Q: What does r2SCAN give for GdTe₂ (Cmcm, #63)?
A: The largest atom-resolved magnetic moment is 7.04 Bohr magnetons, the μ_0M_s is 0.00 T, the abs(P(EF)) is 0.0 % and the energy advantage of parallel spin alignment over the best alternative arrangement is -2 meV per magnetic atom.

Q: What does PBE give for CuRe₂CeSi₂ (Cmcm, #63)?
A: The magnetic moment per atom is 0.0 μ_B/atom.

Task: estimate the r2SCAN result for Tl2Sn3Te10 (I422).
Answer: magnetic moment per atom 0.0 μ_B/atom

Task: estimate the r2SCAN+rVV10 result for Ag₂BaSiS₄ (I222, #23).
Answer: mean atomic volume 23 A^3/atom

Task: estimate the r2SCAN+rVV10 result for Mn₂AgTlTe₄ (I-4, #82).
Answer: mean atomic volume 32 A^3/atom

Q: What does r2SCAN+rVV10 give for Mg3TeS2 (Imm2)?
A: The magnetic moment per atom is 0.0 μ_B/atom.

Q: What does r2SCAN give for ordered In₀.₅Al₁.₅O₃ (P2₁/m, #11)?
A: The ρ_calc is 4.60 g/cm3, the energy relative to competing phases is 55 meV/atom and the cohesive energy Ec is 5.91 eV/atom.

Task: estimate the r2SCAN+rVV10 result for Cs2(N3)Br (I4/mmm).
Answer: E_f -0.8 eV/atom

Task: estimate the r2SCAN+rVV10 result for BiNaRb₂F₆ (Fm-3m, #225).
Answer: shear modulus G 21 GPa and tensile modulus 54 GPa

Q: What does r2SCAN give for Pt₃MnHg₂Se₆ (P-3m1, #164)?
A: The Se p-orbital weight at the Fermi level EF is 46 %.

Task: estimate the r2SCAN result for HoAgSe2 (I41md).
Answer: mean atomic volume 24 A^3/atom

Task: estimate the r2SCAN, from the Fermi surface result for In₄Sr (C2/m, #12).
Answer: mean plasma energy ħω_p 3.13 eV

Task: estimate the PBEsol+DMFT at 600 K with a fixed double counting, paramagnetic result for GaFe₂CrGe₂ (Cmmm, #65).
Answer: Eg (DMFT, paramagnetic) 0.0 eV, DMFT instantaneous local magnetic moment 2.36 Bohr magnetons and local magnetic moment at long times in dynamical mean-field theory 1.5 Bohr magnetons

Task: estimate the PBEsol+DMFT at 600 K result for FeMnAcBaO₆ (F-43m, #216) (double counting: following, kelvin: 600).
Answer: magnetic-ion share of the DMFT DOS at the gap edge where that share is smaller (0 if gapless or if a wide band sets the gap) 10 %

Task: estimate the r2SCAN result for AlYCaO₄ (Cmc2₁, #36).
Answer: E_f -3.5 eV/atom

Task: estimate the r2SCAN result for RhPdF₆ (R-3, #148).
Answer: mean atomic volume 12 A^3/atom

Q: What does r2SCAN give for AgNO₃ (Pnma, #62)?
A: The ρ_calc is 4.32 g/cm3, the energy relative to competing phases is 15 meV/atom and the cohesive energy Ec is 3.52 eV/atom.
Measurements on AgNO3 (Pbca) find a density of 4.35 g/cm³ (298 K).

Q: What does r2SCAN+U+rVV10 give for CoAg₂Br₄ (I-42m, #121)?
A: The E_f is -0.5 eV/atom.

Q: What does r2SCAN+U+rVV10 give for ThNiO₃ (Pm-3m, #221)?
A: The magnetic moment per atom is 0.0 μ_B/atom.

Task: estimate the HSE06 result for Th₂AsON (Cmme, #67).
Answer: E_f -2.4 eV/atom

Q: What does r2SCAN give for KSb₅O₁₂ (Cm, #8)?
A: The theoretical smallest direct gap is 2.19 eV.

Task: estimate the r2SCAN result for C15 Ir₂Sc.
Answer: shear modulus G 107 GPa and tensile modulus 279 GPa

Task: estimate the PBE result for AgNaBr₂ (R-3m, #166).
Answer: ρ_calc 4.60 g/cm3, energy relative to competing phases 28 meV/atom and cohesive energy Ec 2.53 eV/atom

Task: estimate the HSE06 result for Sc₂PbO₄ (Cmcm, #63).
Answer: theoretical Eg 3.6 eV

Q: What does r2SCAN+rVV10 give for TlGeBr₃ (R3m, #160)?
A: The mean atomic volume is 34 A^3/atom.

Task: estimate the PBE result for AgMgY (P-62m, #189).
Answer: mean atomic volume 24 A^3/atom
Experimentally, it has a volume of 23.37 Å³/atom (diffraction).

Q: What does r2SCAN+U give for Nb₂NiSr₃O₉ (P-3m1, #164)?
A: The E_f is -3.0 eV/atom.

Task: estimate the r2SCAN+rVV10 result for AuLu₂KO₄ (P-6m2, #187).
Answer: mean atomic volume 15 A^3/atom

Q: What does r2SCAN give for MgBa₂B₆O₁₂ (P-3m1, #164)?
A: The mean atomic volume is 12 A^3/atom.
Experiment gives MgBa2B6O12 (R-3) a volume of 11.57 Å³/atom (293 K, diffraction).

Q: What does a learned potential, on a structure that the potential relaxed and DFT didn't give for Al₃ZrTm₃ (P-6m2, #187)?
A: The volume of the MLFF-optimized structure without DFT optimization is 21.88 A^3/atom, the formation energy from a machine-learning potential on its own relaxed structure without DFT relaxation is -0.290 eV/atom and the ΔE_MLIP vs. competing phases (MLIP-relaxed, not DFT-relaxed) is 116 meV/atom.

Task: estimate the HSE06 result for AlFeNd₂O₆ (P2₁/c, #14).
Answer: ρ_calc 6.89 g/cm3

Task: estimate the r2SCAN+rVV10 result for MnCo₂F₆ (Immm, #71).
Answer: mean atomic volume 10 A^3/atom